Computed values

CaNi2Ge2 (I4/mmm) by MS2 (remark: doubtful: it includes the strain energy of another functional's geometry) -> E_f -0.53 eV atom⁻¹
cubic InP (F-43m), under uniaxial strain of -0.75% in the [001] direction by DFT-PBEsol -> lowest optical phonon frequency at Γ (imaginary shown as negative) 295.4 cm⁻¹, mean κ_lat (T = 300 K) 63.10 W m-1 K-1, lattice contribution to the thermal conductivity normal to the c axis at 300 K 63.02 W m-1 K-1, lattice contribution to the c-axis thermal conductivity at 300 K 63.25 W m-1 K-1, Tr(κ_L)/3 at 300 K with zero isotopic mass variance 63.75 W m-1 K-1 [observed: InP (F-43m): thermal conductivity = 0.68 W/(cm K) (300 K, n-type); unstrained InP (zincblende, F-43m): thermal conductivity = 68 W/(m K) (298 K), thermal conductivity = 0.7 W/(cm K), or 70 W/(m K) (300 K)]
Ta (Im-3m), +3% biaxial strain in the (001) plane, other dimensions held by DFT-PBEsol -> resistivity ρ at 300 K 16.5 uOhm cm [observed: unstrained Ta (Im-3m): resistivity = 13.1 μΩ cm (293 K)]
D022 TiAl3 by rev-vdW-DF2 -> computed bandgap energy 0.00 eV [observed: TiAl3 (phase not stated): band gap = 0 eV (metallic, no gap)]
HfMoSi (P3m1) by DFT (LDA) -> atomic volume 16.9 Å^3/atom
3C-SiC (F-43m), -3% uniaxial strain along [001], other dimensions held by DFT-PBEsol -> directional harmonic mean hole mass ⟨1/m_h*⟩⁻¹ 0.495 m_0, E_strained − E_unstrained 12.38 meV atom⁻¹, tension-positive uniaxial stress -11.86 GPa [observed: unstrained SiC (3C, F-43m): hole mass = 0.45 m_e]
fcc Ir (Fm-3m), +3.6% uniaxial strain along [001] by DFT-PBEsol -> ρλ perpendicular to the c-axis 3.850 10⁻¹⁶ Ω m², c-axis resistivity–mean free path product 3.487 10⁻¹⁶ Ω m², E_strained − E_unstrained 27.83 meV atom⁻¹, tension-positive uniaxial stress 17.23 GPa
CsCl-type ScRu, +1% (001) biaxial strain by DFT-r2SCAN -> computed bandgap energy 0.00 eV
Rb4IF3 (Pm-3m) by DFT-PBEsol (remark: doubtful: the cell and its end members may not have kept one structure) -> alloy formation enthalpy from the Fm-3m parent compounds RbI and RbF 263.7 meV atom⁻¹
AlB2-type TaB2 (P6/mmm) by DFT-PBEsol -> θ_D^el 656.0 K [observed: Debye temperature = 452 K (calorimetric, low temperature, acoustic modes only convention, low-temperature heat capacity)]
CaCu2Si2 (I4/mmm) by DFT-PBE -> atomic volume 16.5 Å^3/atom [observed: volume = 16.32 Å³/atom (diffraction)]
Heusler LiPd2Ge (Fm-3m) by DFT (LDA) -> D(E) averaged from about 0.2 eV below to about 0.2 eV above E_F 0.446 states/eV per atom, average v_F 7.114 10⁵ m/s